{"formula": "Cs4SnPb3Br12", "sg": "I4/m", "xc": "r²SCAN", "ΔHf [eV/atom]": -1.57}
{"formula": "Ta8W(100) slab", "sg": "No. 139", "case": "19.6-Å-thick slab", "xc": "PBEsol", "γ_surf [J m⁻²]": 2.80}
{"formula": "hexagonal Ni3In(10-10) slab", "case": "13.7-Å-thick slab", "xc": "BEEF-vdW", "E_vac − EF [eV]": 4.58}
{"formula": "Na2MgSnSe4", "sg": "I-4", "xc": "PBEsol", "hole eff. mass (directional harmonic avg.) [m_e]": 0.549, "elastic constant C11 [GPa]": 51.47, "elastic constant C12 [GPa]": 22.09, "elastic constant C13 [GPa]": 21.70, "elastic constant C33 [GPa]": 16.43}
{"formula": "Ag2CuAl2", "sg": "R3m", "xc": "r²SCAN", "a-axis lattice constant [Å]": 2.859, "length of lattice vector c [Å]": 32.91, "ρ [g/cc]": 7.126, "mean nearest-neighbour (NN) spacing [Å]": 2.657, "closest atom–atom distance [Å]": 2.524}
{"formula": "NaO2", "sg": "Pa-3", "xc": "r²SCAN", "mean atomic volume [A^3/atom]": 13.0, "observed": "NaO2 (Pnnm): volume 13.53 Å³/atom (diffraction)"}
{"formula": "KGaH2(001) slab", "sg": "No. 63", "case": "18.0-Å-thick slab", "xc": "HISS", "remark": "doubtful: it includes the strain energy of another functional's geometry", "γ_surf [J m⁻²]": 0.74}
{"formula": "Fe2ZrO5", "sg": "No. 63", "xc": "r²SCAN", "theoretical widest DOS gap near the Fermi level EF [eV]": 1.526, "theoretical highest occupied to lowest unoccupied eigenvalue gap [eV]": 1.526}